Al₃InPAs₃ [R3m, no. 160], Ti incorporated on the In sublattice (Ti_In), 1 in every 4 substituted by HSE06 → theoretical maximum bandgap in the neighbourhood of the Fermi energy 0.937 eV, theoretical energy of the lowest unoccupied state relative to the highest occupied state 0.000 eV, M_tot per cell 1 μB, maximum site-projected spin moment 0.814 μB
SrCaTi2O6 [I-42m], neutral Ca vacancy, 40-atom cell, from the pure elements by SevenNet-0 (machine-learned potential) → formation enthalpy 7.64 eV
AuPt(100) surface [Cmmm, no. 65], 5.6 Å thick film by PBEsol (remark: doubtful) → density of states N(E) averaged over approximately EF ± 0.2 eV 0.837 states/eV per atom
FeNaSe₂O₈ [C2/m, no. 12] by r²SCAN → M_tot per cell 15 μB, maximum site-projected spin moment 4.150 μB
AlCo₃Ti₂(100) surface [Cmmm, no. 65], 4.1 Å thick film by PBEsol → magnetic moment 0.00 μB per atom
potassium dichloroiodate [P6₃/mmc, no. 194], Na incorporated on the K sublattice (Na_K), 1 in every 8 substituted by PET-OMAD-S (machine-learned potential) → substitution energy E_sub 0.45 eV
Al3In2N5 [R3m, rhombohedral], erbium-on-indium substitution (site 2 of 2), 1 out of 6 by HISS (remark: doubtful) → theoretical maximum bandgap in the neighbourhood of the Fermi energy 2.992 eV, theoretical energy of the lowest unoccupied state relative to the highest occupied state 2.992 eV
Co₂NiGe₂ [P6̄m2, no. 187] by MACE-MPA-0 (machine-learned potential) (remark: not the ground state) → volume per atom 13.0 Å³ per atom
Be₂LiNaP₂ [P3̄m1, no. 164] by LDA → average high-frequency dielectric constant 8.842, directionally averaged long-wavelength refractive index 2.974
Sb₂Se₂Te [R3m, no. 160], I incorporated on the Te sublattice (I_Te), 1 in every 7 substituted by HSE06+D3(BJ) → theoretical maximum bandgap in the neighbourhood of the Fermi energy 0.583 eV, theoretical energy of the lowest unoccupied state relative to the highest occupied state 0.000 eV
epsilon-FeSi-type nickel monosilicide by HSE06 (remark: doubtful: it includes the strain energy of another functional's geometry) → ΔHf -0.43 eV per atom [expt.: NiSi (Pnma): formation enthalpy = -86.3 kJ/mol]
Al₃NiRh₂Zr₂Hf [Cm, no. 8], neutral Hf on the Rh site (Hf_Rh), 27 atoms per supercell by HSE06 → density of states N(E) averaged over approximately EF ± 0.4 eV 0.407 states/eV per atom